monoclinic YSc4N5 (C2/m), +2% biaxial strain in the (001) plane by r²SCAN -> lattice constant a 10.99 Å, lattice constant b 3.310 Å, lattice constant c 7.961 Å, density 4.503 g/cm³, mean distance to the nearest neighbour 2.238 Å, shortest distance from N to its first shell of neighbours 2.183 Å
orthorhombic Be3ZnO4 (Amm2) by PBEsol -> lattice constant a 2.779 Å, lattice constant b 6.719 Å, lattice constant c 7.193 Å, density 3.867 g/cm³, mean distance to the nearest neighbour 1.659 Å, shortest distance from O to its first shell of neighbours 1.587 Å
monoclinic Y8Co5C12 (C2/m) by PBE -> lattice constant a 27.22 Å, lattice constant b 3.580 Å, lattice constant c 7.213 Å, β of the conventional cell 91.80 °
wurtzite AlP (P63mc), +1% uniaxial strain along [1-100] by PBE -> lattice constant a 3.914 Å, lattice constant c 6.371 Å, density 2.292 g/cm³, mean distance to the nearest neighbour 2.385 Å, shortest distance from P to its first shell of neighbours 2.385 Å, longest distance from P to its first shell of neighbours 2.393 Å; vs experimental value: unstrained AlP (zincblende, F-43m): density = 2.424 g/cm³ (calculated from unit cell)
FeNiO2 (C2/m) by PBEsol -> lattice constant a 5.349 Å, lattice constant b 2.842 Å, lattice constant c 4.990 Å, density 6.703 g/cm³, mean distance to the nearest neighbour 2.063 Å, β of the conventional cell 106.9 °
orthorhombic Fe4CoPdNi2 (Amm2), +1.5% biaxial strain in the (001) plane by PBEsol -> lattice constant a 4.198 Å, lattice constant b 5.145 Å, lattice constant c 8.641 Å, density 9.006 g/cm³, mean distance to the nearest neighbour 2.483 Å, shortest distance from Fe to its first shell of neighbours 2.473 Å
trigonal Au5CuSn6 (P-3m1), +1.6% biaxial strain in the (0001) plane by r²SCAN -> lattice constant a 4.394 Å, lattice constant c 16.28 Å, density 10.74 g/cm³, mean distance to the nearest neighbour 2.768 Å, shortest distance from Au to its first shell of neighbours 2.562 Å, longest distance from Au to its first shell of neighbours 2.904 Å
hexagonal Mn2AsP2 (P63/mmc), +2.25% biaxial strain in the (11-20) plane by rev-vdW-DF2 -> lattice constant a 3.015 Å, lattice constant c 17.21 Å, density 6.163 g/cm³, mean distance to the nearest neighbour 2.304 Å, shortest distance from As to its first shell of neighbours 2.479 Å, longest distance from As to its first shell of neighbours 2.512 Å
tetragonal Ba3ZrSn2O9 (P4/mmm), -0.5% uniaxial strain along [001] by PBEsol -> lattice constant a 4.167 Å, lattice constant c 12.35 Å, density 6.850 g/cm³, mean distance to the nearest neighbour 2.237 Å, shortest distance from Sn to its first shell of neighbours 2.044 Å, longest distance from Sn to its first shell of neighbours 2.084 Å
orthorhombic VNbO4 (Cmmm) by PBE -> lattice constant a 6.624 Å, lattice constant b 6.730 Å, lattice constant c 3.002 Å, density 5.157 g/cm³, mean distance to the nearest neighbour 2.000 Å
hexagonal PrMn3NiC (P6/mmm) by PBE -> lattice constant a 5.216 Å, lattice constant c 6.916 Å
trigonal Cd4Zn2S5Te (P3m1) by PBE -> lattice constant a 4.166 Å, lattice constant c 20.41 Å, density 4.700 g/cm³, mean distance to the nearest neighbour 2.487 Å, shortest distance from Zn to its first shell of neighbours 2.340 Å, longest distance from Zn to its first shell of neighbours 2.613 Å
trigonal Li2SrSiO4 (P3121), at 10 GPa by PBEsol -> lattice constant a 4.859 Å, lattice constant c 12.12 Å, density 3.892 g/cm³, mean distance to the nearest neighbour 1.795 Å, shortest distance from Li to its first shell of neighbours 1.855 Å, longest distance from Li to its first shell of neighbours 1.941 Å; vs experimental value: Li2SrSiO4 (P3121) at ambient pressure: a = 5.023, c = 12.457 Å
hexagonal Co12Zn2Sb3P4 (P-6) by PBE -> lattice constant a 9.597 Å, lattice constant c 3.420 Å
monoclinic ordered Sn0.75Si0.25O2 (P2/m) by r²SCAN -> lattice constant a 4.598 Å, lattice constant b 3.093 Å, lattice constant c 9.292 Å, density 6.438 g/cm³, mean distance to the nearest neighbour 1.939 Å, β of the conventional cell 91.13 °
orthorhombic Hf3Si3N8 (Imm2), at 8 GPa by r²SCAN -> lattice constant a 5.654 Å, lattice constant b 6.113 Å, lattice constant c 8.700 Å, density 8.082 g/cm³, mean distance to the nearest neighbour 1.851 Å, shortest distance from Hf to its first shell of neighbours 2.011 Å
cubic AuCo4GaS8 (F-43m), at 2 GPa by PBE -> lattice constant a 9.637 Å, density 5.632 g/cm³, mean distance to the nearest neighbour 2.261 Å, shortest distance from Au to its first shell of neighbours 2.401 Å, longest distance from Au to its first shell of neighbours 2.401 Å, change in volume -1.746 %
delafossite-type CuTaN2 by r²SCAN -> lattice constant a 3.143 Å, lattice constant c 17.43 Å, density 9.105 g/cm³, mean distance to the nearest neighbour 1.912 Å; vs experimental value: a = 3.136, c = 17.438 Å (293 K, diffraction)
monoclinic YSc6N7 (C2/m) by PBEsol -> lattice constant a 13.97 Å, lattice constant b 3.204 Å, lattice constant c 7.854 Å, density 4.653 g/cm³, mean distance to the nearest neighbour 2.220 Å, β of the conventional cell 112.0 °
hexagonal LuNi6Zn6 (P6/mmm) by PBE -> lattice constant a 4.970 Å, lattice constant c 8.212 Å
rhombohedral AgCu2Al (R3m) by r²SCAN -> lattice constant a 4.250 Å, lattice constant c 20.94 Å, density 7.966 g/cm³, mean distance to the nearest neighbour 2.536 Å
YCrSeO6 (P-31c) by PBE+U -> lattice constant a 5.039 Å, lattice constant c 9.701 Å
hexagonal Ru3Co (P-6m2), +2% biaxial strain in the (0001) plane by PBEsol -> lattice constant a 2.713 Å, lattice constant c 8.138 Å, density 11.60 g/cm³, mean distance to the nearest neighbour 2.543 Å, longest distance from Co to its first shell of neighbours 2.713 Å
tetragonal Ti2HfCN2 (I4/mmm), -3% uniaxial strain along [001] by r²SCAN -> lattice constant a 3.142 Å, lattice constant c 12.60 Å, density 8.389 g/cm³, mean distance to the nearest neighbour 2.058 Å, shortest distance from Ti to its first shell of neighbours 2.015 Å, longest distance from Ti to its first shell of neighbours 2.222 Å
orthorhombic TiPd4AlI2 (Imm2), +1.2% biaxial strain in the (001) plane by PBE+D3(BJ) -> lattice constant a 3.898 Å, lattice constant b 4.102 Å, lattice constant c 20.16 Å, density 7.772 g/cm³, mean distance to the nearest neighbour 2.643 Å, shortest distance from Pd to its first shell of neighbours 2.522 Å
orthorhombic ordered Hf0.25Zr0.375Ti0.375Si (Pmm2), at 6 GPa by r²SCAN -> lattice constant a 3.711 Å, lattice constant b 7.466 Å, lattice constant c 9.263 Å, density 6.463 g/cm³, mean distance to the nearest neighbour 2.619 Å, shortest distance from Hf to its first shell of neighbours 2.646 Å
cubic Sc3LaN (Pm-3m) by LDA -> lattice constant a 4.538 Å, density 5.112 g/cm³, mean distance to the nearest neighbour 2.457 Å
monoclinic CdNiCl4 (C2/m), -2.4% uniaxial strain along [010] by rVV10 -> lattice constant a 11.64 Å, lattice constant b 3.582 Å, lattice constant c 6.535 Å, density 3.885 g/cm³, mean distance to the nearest neighbour 2.477 Å, shortest distance from Cl to its first shell of neighbours 2.440 Å
α-PbO2-type SnO2 by PBEsol -> lattice constant a 4.747 Å, lattice constant b 5.757 Å, lattice constant c 5.254 Å, density 6.971 g/cm³, mean distance to the nearest neighbour 2.043 Å; vs experimental value: a = 4.714, b = 5.727, c = 5.214 Å (powder, X-ray diffraction, on the paper's own axes); SnO2 (cassiterite, P42/mnm): density = 6.99 g/cm³ (gem-quality mineral)
monoclinic Fe3Li3Se4 (Cm), -4.5% biaxial strain in the (001) plane by PBEsol -> lattice constant a 9.447 Å, lattice constant b 8.998 Å, lattice constant c 4.022 Å, density 4.902 g/cm³, mean distance to the nearest neighbour 2.383 Å, shortest distance from Fe to its first shell of neighbours 2.356 Å
orthorhombic CrSO3F (Pnma) by PBE+U -> lattice constant a 5.876 Å, lattice constant b 5.520 Å, lattice constant c 11.38 Å
monoclinic ordered Sn0.125Ge0.125Si0.75 (Cm), +1.6% biaxial strain in the (010) plane by PBE -> lattice constant a 13.47 Å, lattice constant b 3.968 Å, lattice constant c 7.035 Å, density 3.228 g/cm³, mean distance to the nearest neighbour 2.425 Å, shortest distance from Ge to its first shell of neighbours 2.416 Å